rSCAN predicts that L12 Pt3Fe (remark: not the ground state) has a calculated band gap of 0.00 eV. DFT-HSE06 gives LiAuI2 [R3m] a calculated band gap of 1.67 eV. HSE06@PBE gives GaInY2O6 [P-6m2] (pressure: 6 GPa) a calculated band gap of 3.89 eV. In experiments on unstrained TiO2 (rutile, P42/mnm), the band gap is 3.1 eV. GW (G₀W₀@PBE) predicts that rutile TiO2 (+1% strain applied along the [001] axis) (remark: doubtful: the step to a band edge, which was taken from another method's bands, may not hold here) has a calculated band gap of 3.04 eV. HSEsol gives TaOCl3 [P42/mnm] (pressure: 1.5 GPa) a calculated band gap of 4.09 eV. DFT-HSE06 gives cubic perovskite TiPbO3 (initial space group: Pm-3m) a calculated band gap of 2.68 eV. HSE06@PBE predicts that HfAl2BaO6 [R32] has a calculated band gap of 5.04 eV. DFT-PBE predicts that CuMnO2 [C2/m] (-1.5% uniaxial strain along [010]) has a calculated band gap of 0.00 eV. DFT-PBEsol predicts that Cr2CuO3 [C2/m] (remark: doubtful: the gap is so narrow that the bands may be crossed or inverted) has a calculated band gap of 0.07 eV. r²SCAN+rVV10 gives SnCdO2 [P4mm] (pressure: 2 GPa) a calculated band gap of 0.44 eV. Experimentally, Si0.5Ge0.5 (alloy, amorphous) has an optical gap of 1.43 eV (film, hydrogenated a-Si,Ge:H, about 50 at.% Ge, magnetron sputtered, Tauc plot). PBE0 predicts that zinc-blende SiGe [F-43m] (+3.6% shear strain between [110] and [001]) has a calculated band gap of 1.60 eV. When PbSrO3 (Pnma) is measured, the band gap is 1.76 eV (optical). DFT-HSE06 predicts that PbSrO3 [Pm-3m] has a calculated band gap of 0.00 eV. Experiment gives Si0.4Ge0.6 (alloy, amorphous) an optical gap of 1.41 eV (film, hydrogenated alloy). HSEsol predicts that Ge3Si2 [R-3m] (+2.4% (0001) biaxial strain) has a calculated band gap of 0.68 eV. Measurements on unstrained CuScO2 (phase not stated) find a band gap of 3.5 eV. PBE0 gives CuScO2 [P63/mmc] (on the lattice of CuGaO2) a calculated band gap of 4.18 eV. HSE06@PBE predicts that PtW2S4Se2 [Cm] has a calculated band gap of 0.81 eV. DFT-HSE06 predicts that HfCl4 [C2/c] has a calculated band gap of 5.11 eV. PBE0 gives hexagonal-diamond Ge [P63/mmc] (-1.6% (10-10) biaxial strain) a calculated band gap of 0.44 eV. r²SCAN+rVV10 gives WMo3S2Te6 [Imm2] (-2.25% uniaxial strain along [100], other dimensions held) a calculated band gap of 0.40 eV. HSE06@PBE gives AsCl3 [P212121] (uniaxial strain ∥ [001]: -3%, transverse dimensions constant) a calculated band gap of 4.83 eV. HSE06@PBE gives PtCs2Br6 [Fm-3m] (cell parameters taken from Cs2PtI6) a calculated band gap of 2.72 eV. Experiment gives Nb2O5 (amorphous) a band gap of 3.4 eV. DFT-HSE06 predicts that Nb2O5 [Pbam] has a calculated band gap of 4.01 eV. DFT-PBEsol predicts that LuMg2B6 [Cmmm] has a calculated band gap of 0.00 eV. vdW-DF-cx gives ScBN2 [C2/m] a calculated band gap of 0.00 eV. DFT-HSE06 gives a sheet of As2Te2Se a calculated band gap of 1.38 eV. Measurements on SnBaO3 (Pm-3m) find a band gap of 3.1 eV (perovskite). HSE06@PBE predicts that cubic SnBaO3 has a calculated band gap of 2.00 eV. PBE+D3 gives Al4Ga4P7As [P3m1] (-1% strain applied along the [0001] axis) a calculated band gap of 1.23 eV. In the lab, BPS4 (alloy, Ibam) shows a band gap of 3.3 eV (UV-vis-NIR spectroscopy). HSE06@PBE gives BPS4 [I222] a calculated band gap of 3.10 eV. GW (G₀W₀@PBEsol) gives Al2PSb [R3m] a calculated band gap of 1.10 eV. Measurements on In5P2As3 (alloy, F-43m) find a band gap of 0.79 eV (film, 77 K, photoluminescence). DFT-HSE06 gives In5P2As3 [Imm2] ((010) plane strained biaxially by +1.5%, remaining dimensions unchanged) a calculated band gap of 0.52 eV. GW (G₀W₀@PBE) gives Sn3SiO8 [C2/m] a calculated band gap of 2.98 eV. DFT-r2SCAN gives GeTi3O8 [P312] (uniaxial strain ∥ [0001]: -4.5%, transverse dimensions constant) a calculated band gap of 4.20 eV. PBE+D4 predicts that InAl2N3 [Cm] (+1.2% biaxial strain in the (010) plane) has a calculated band gap of 1.52 eV.